| compound | space group | case | method | volume [Å3/atom] | observed |
|---|---|---|---|---|---|
| PbThCs<sub>2</sub>SeS<sub>3</sub> | Pm | - | HSE06 | 33.1 | - |
| AlCu<sub>2</sub>BSe<sub>4</sub> | I-4 | - | HSE06 | 19.4 | - |
| NiCoB<sub>2</sub> | Amm2 | at 4 GPa | HSE12s | 7.5 | - |
| δ-tungsten mononitride | P-6m2 | -1% biaxial strain in the (10-10) plane | PBEsol | 9.9 | unstrained WN (P-6m2): volume = 10.23 Å³/atom (diffraction) |
| hcp cobalt | P6<sub>3</sub>/mmc | -1% uniaxial strain along [1-100] | PET-OMat-S (machine-learned potential) | 10.7 | unstrained Co (P63/mmc): volume = 11.08 Å³/atom (diffraction) |
| cubic barium fluoride | - | started as C2/m | PET-MAD-S 1.6 (machine-learned potential) | 19.8 | volume = 19.86 Å³/atom (diffraction) |
| SnGeSi<sub>6</sub> | Pmm2 | - | PET-OMAD-S (machine-learned potential) | 21.9 | - |
| MgCd3Te2S2 | Fmm2 | - | r2SCAN+rVV10+SOC | 29.0 | - |
| GaInSTe<sub>2</sub> | Cc | - | LDA | 29.5 | - |
| calcium tungstate | I4<sub>1</sub>/a | - | PET-OMat-S (machine-learned potential) | 13.6 | volume = 13.04 Å³/atom (298 K, diffraction) |
| TaTl<sub>2</sub>SI<sub>5</sub> | I4mm | - | LDA | 33.2 | - |
| SnCdK<sub>2</sub>S<sub>4</sub> | I-42m | - | SevenNet-l3i5 (machine-learned potential) | 26.8 | - |